Si2N2O in Cmc21, +1.2% uniaxial strain along [100]
functional: DFT-LDA
lattice parameter a: 8.994 angstrom
unit cell dimension b: 5.474 angstrom
cell length c: 4.837 angstrom
ρ$_{calc}$: 2.795 g/cm³
mean distance to the closest neighbouring atom: 1.666 angstrom
shortest bond length from Si to its first coordination sphere: 1.631 angstrom
experiment: Si2N2O (Cmc21): a = 8.891, b = 5.478, c = 4.83 Å (diffraction, on the paper's own axes); unstrained Si2N2O (sinoite, Cmc21): density 2.84 g/cm³

SrFe$_2$ZrO$_6$ in Imm2, orthorhombic
functional: DFT (PBEsol)
lattice parameter a: 5.423 angstrom
unit cell dimension b: 7.486 angstrom
cell length c: 5.296 angstrom
ρ$_{calc}$: 5.971 g/cm³
mean distance to the closest neighbouring atom: 1.984 angstrom
shortest bond length from Fe to its first coordination sphere: 1.865 angstrom

La$_2$AuCuSe$_4$ in Pma2, orthorhombic, -1.2% biaxial strain parallel to (001)
functional: DFT (PBEsol)
lattice parameter a: 7.603 angstrom
unit cell dimension b: 7.498 angstrom
cell length c: 6.491 angstrom
ρ$_{calc}$: 7.667 g/cm³
mean distance to the closest neighbouring atom: 2.598 angstrom
shortest bond length from Se to its first coordination sphere: 2.398 angstrom

YNiSi$_3$ in Cmmm, orthorhombic
functional: DFT (PBEsol)
lattice parameter a: 3.895 angstrom
unit cell dimension b: 20.90 angstrom
cell length c: 3.921 angstrom
ρ$_{calc}$: 4.827 g/cm³
mean distance to the closest neighbouring atom: 2.387 angstrom
experiment: a = 3.93, b = 21.021, c = 3.96 Å (single crystal, single-crystal X-ray diffraction, on the paper's own axes)

La$_2$MoN$_2$O$_2$ in P$\bar{6}$m2, hexagonal, at a pressure of 10 GPa
functional: DFT (PBE)
lattice parameter a: 3.450 angstrom
cell length c: 9.820 angstrom
ρ$_{calc}$: 7.115 g/cm³
mean distance to the closest neighbouring atom: 2.194 angstrom
shortest bond length from O to its first coordination sphere: 2.059 angstrom
maximum first-shell bond length around oxygen: 2.059 angstrom

YScNb$_2$O$_8$ in P2, monoclinic, -0.75% biaxial strain parallel to (001)
functional: DFT (PBEsol)
lattice parameter a: 4.969 angstrom
unit cell dimension b: 5.357 angstrom
cell length c: 5.177 angstrom
ρ$_{calc}$: 5.417 g/cm³
mean distance to the closest neighbouring atom: 1.949 angstrom
shortest bond length from Y to its first coordination sphere: 2.245 angstrom

HfTi$_3$Si$_2$Ge$_2$ in Pm, monoclinic
functional: DFT (PBE)
lattice parameter a: 5.147 angstrom
unit cell dimension b: 3.735 angstrom
cell length c: 6.729 angstrom
ρ$_{calc}$: 6.721 g/cm³
mean distance to the closest neighbouring atom: 2.562 angstrom
interaxial angle β in the conventional cell: 90.36 °

CuAu-ordered Ga2SbAs in P-4m2, +1% biaxial strain in the (001) plane
functional: DFT (PBE)
lattice parameter a: 4.277 angstrom
cell length c: 5.930 angstrom
ρ$_{calc}$: 5.144 g/cm³
mean distance to the closest neighbouring atom: 2.575 angstrom
shortest bond length from As to its first coordination sphere: 2.547 angstrom
maximum first-shell bond length around arsenic: 2.547 angstrom